BaCa2S3 (P-3m1)
functional: PET-OMat-S (machine-learned potential)
average volume per atom: 27 Å^3/atom

tetragonal niobium tetratelluride (NbTe4) (P4/mcc)
functional: PET-OMat-S (machine-learned potential)
average volume per atom: 30 Å^3/atom
observed: volume 28.88 Å³/atom (diffraction)